compound; symmetry; system; theory; result; experimental value
Zr₂Sn₂S₇Se; P3m1; -; rVV10; incompressibility 37 GPa; -
rubidium magnesium chromium bromide RbMgCrBr₆; P312; -; HSE06 hybrid DFT; calculated E_gap 3.27 eV; -
Sr₆N₂BiAs; Fm-3m; on the lattice of Sr6N2BiSb; mBJ; CBM effective mass 0.31 mₑ; -
C10HgMn2O10; P-1; +4.5% biaxial strain in the (010) plane; r²SCAN+rVV10; cell volume per atom 15.6 Å³/atom; unstrained C10HgMn2O10 (P-1): volume = 16.19 Å³/atom (diffraction)
Nb6Mo5Pt; Immm; -; PET-OMat-S (machine-learned potential); cell volume per atom 16.9 Å³/atom; -
barium strontium fluoride BaSrF₂; R-3m; -; MS-B86bl; calculated E_gap 0.00 eV; -
Sr2NI; R-3m; -; PET-OMat-S (machine-learned potential); formation energy -1.17 eV/atom; -
Hf6AlGaP; P-6; -; HSEsol; calculated E_gap 0.00 eV; -
Fe2Co2Cu5Au3; Cm; -; PET-OMat-S (machine-learned potential); incompressibility 144 GPa; -
Sn₄S₃Se; Amm2; -; r²SCAN+rVV10; calculated E_gap 0.35 eV; SnS0.75Se0.25 (alloy, orthorhombic, Pnma): smallest direct gap = 1.2 eV (film, UV-Vis transmission)
RaAgSF; P4/nmm; +3% uniaxial strain along [001], other dimensions held; mBJ; calculated E_gap 2.40 eV; -
vanadium cobalt germanide VCoGe; Pnma; +1% biaxial strain in the (100) plane; DFT (PBEsol); "N(E) within ~0.4 eV of E_F 0.966 states/eV per atom; strain energy 2.688 meV per atom; mean in-plane stress (negative in compression) 3.359 GPa"; -